Simulation summary

Crystal & Space group & Case & Theory & Remark & Result & experiment \\
\hline
BaAsO3 & R3m & - & HSE06 & doubtful: two programs disagree under PBEsol & computed smallest direct gap 3.199 eV & - \\
BrNa$_2$O$_6$Sc & R$\bar{3}$, #148 & - & HSE06 & - & computed smallest direct gap 3.068 eV & - \\
ordered Hg$_{0.5}$Zn$_{0.5}$Se & Pmn2$_1$, #31 & - & GW (G₀W₀@r2SCAN) & - & computed smallest direct gap 0.667 eV & - \\
GePb$_2$Te$_3$ & P$\bar{3}$m1, #164 & - & WC & - & computed smallest direct gap 0.607 eV & - \\
AsPdY & F$\bar{4}$3m, #216 & lattice parameters set to YPdSb values & M06 & - & computed smallest direct gap 0.879 eV & - \\
In$_2$O$_{11}$Si$_4$ & P$\bar{1}$, #2 & - & GW (G₀W₀@r2SCAN) & - & computed smallest direct gap 4.936 eV & - \\
InAl5P6 & R3 & on the lattice of InGa5P6 & revM11 & - & computed smallest direct gap 7.457 eV & - \\
Br$_6$InK$_2$Tl$_3$ & C2, #5 & (001) biaxial strain, ε = +1.5% & HSE06 & - & computed smallest direct gap 3.283 eV & - \\
cubic perovskite calcium tin oxide & - & - & r2SCAN50 & - & computed smallest direct gap 8.828 eV & - \\
strontium carbonate (SrCO$_3$) & Imm2, #44 & lattice parameters set to BaCO$_3$ values & B3PW91 & - & computed smallest direct gap 6.261 eV & - \\
magnesium boron nitride (Mg$_3$BN$_3$) & P4/mmm, #123 & - & r2SCANh & - & computed smallest direct gap 1.498 eV & - \\
gray tin (tin) & - & (001) biaxial strain, ε = +1.5% & HSE06 & doubtful & computed smallest direct gap 0.251 eV & unstrained Sn (Fd-3m): band gap = 0 eV (at an unstated temperature) \\
copper zinc tin sulfide (Cu$_2$ZnSnS$_4$) & I$\bar{4}$2m, #121 & ε_[100] = -1.5%, uniaxial & HSE06 & - & computed smallest direct gap 1.144 eV & - \\
A-type lanthana & - & ε_[1$\bar{1}$00] = -1.5%, uniaxial & HSE06 & - & computed smallest direct gap 5.406 eV; energy relative to the unstrained cell 1.024 meV/atom; uniaxial stress, positive in tension -1.321 GPa & La2O3 (C-form, Ia-3): optical gap = 5.6 eV (film, onset of strong absorption, UV absorption edge) \\
C$_6$H$_4$ClNO$_2$ & P1, #1 & pressurized to 2 GPa & r2SCANh & - & computed smallest direct gap 4.204 eV & - \\
MgGeP2 & I-42d & - & HSE12 & - & computed smallest direct gap 2.342 eV & MgGeP2 (sphalerite, F-43m): band gap = 2.0 eV \\
silicon phosphide (SiP) & R3m, #160 & pressurized to 4 GPa & HSE12s & doubtful: the gap is so narrow that the bands may be crossed or inverted & computed smallest direct gap 2.464 eV & SiP (Cmc21) at ambient pressure: band gap = 1.71 eV \\
calcium silicon nitride (CaSiN$_2$) & I$\bar{4}$2d, #122 & - & r2SCAN & - & computed smallest direct gap 4.661 eV & CaSiN2 (orthorhombic, Pbca): optical gap = 4.16 eV (approximate value, diffuse reflection spectrum) \\
ordered Ga$_{0.25}$Al$_{0.75}$N & Pm, #6 & - & HSE06 & - & computed smallest direct gap 4.957 eV & Ga0.25Al0.75N (alloy, wurtzite, P63mc): band gap = 5.25 eV (film, 300 K, deep-UV photoluminescence) \\
MgCd3S3Se & P3m1 & -2.4% biaxial strain in the (0001) plane & WC & - & computed smallest direct gap 0.993 eV & - \\
As$_2$CsMg$_4$P & P4/mmm, #123 & (100) biaxial strain, ε = -2% & r2SCAN & - & computed smallest direct gap 1.600 eV & - \\
AuCaSbSr & F$\bar{4}$3m, #216 & - & HSE06 & - & computed smallest direct gap 0.682 eV; hole mass (harmonic mean over directions) 0.119 m_e; shear modulus (Hill average) 23.94 GPa; Young's modulus (Hill average) 60.48 GPa; elastic constant C11 92.72 GPa; elastic constant C12 17.46 GPa & - \\
AlAsHNa & P6$_3$mc, #186 & pressurized to 3 GPa & HSE06 & - & computed smallest direct gap 3.590 eV & - \\
MgNaSb & P4/nmm, #129 & - & evGW0@r2SCAN & - & computed smallest direct gap 2.037 eV & - \\